With HSE06 hybrid DFT, we obtain for AlInZnS4 [No. 82] a calculated band gap Eg of 3.30 eV.
Calculations on Ga7Li2 [No. 8] with HSE06 hybrid DFT yield a calculated band gap Eg of 0.33 eV.
Calculations on GaPrO3 [No. 167] with DD-RSH-CAM (remark: 4f levels left out) yield a calculated band gap Eg of 6.71 eV.
Calculations on Zn2TeS [No. 122] with G0W0 with spin-orbit coupling yield a calculated band gap Eg of 2.75 eV. Experimentally, ZnS0.5Te0.5 (alloy) has a band gap of 2.36 eV.
With HSE06 hybrid DFT, we obtain for CdI2-type GeI2 [No. 164] a calculated band gap Eg of 2.58 eV. As measured, it has a band gap of 2.59 eV (optical measurement).
Calculations on ThRbF5 [No. 57] with HSE06 hybrid DFT yield a calculated band gap Eg of 8.84 eV.
Calculations on InSiTe [No. 166] with G0W0 with spin-orbit coupling yield a calculated band gap Eg of 1.12 eV.
Calculations on ThTlF5 [No. 14] with HSE06 hybrid DFT yield a calculated band gap Eg of 5.88 eV.
Calculations on RbAu(SO4)2 [P-1] with HSE06+D3 yield a calculated band gap Eg of 3.61 eV.
With HSE06 hybrid DFT, we obtain for monoclinic Sr2SiO4 a calculated band gap Eg of 6.34 eV.
With HSE06 hybrid DFT, we obtain for gittinsite (ZrCaSi2O7) a calculated band gap Eg of 6.64 eV.
With HSE06+D3, we obtain for Cu2CdSnTe4 [I-42m] a calculated band gap Eg of 0.86 eV.
With r²SCAN+U, we obtain for La2ZnNiO6 [P21/c] a calculated band gap Eg of 1.14 eV.
Calculations on ScCuSrTe3 [No. 63] with HSE06 hybrid DFT yield a calculated band gap Eg of 0.92 eV.
With HSE06 hybrid DFT, we obtain for ZnBa2As2 [No. 72] a calculated band gap Eg of 1.21 eV.
With HSE06 hybrid DFT, we obtain for Ga2GeSe [No. 115] a calculated band gap Eg of 0.86 eV.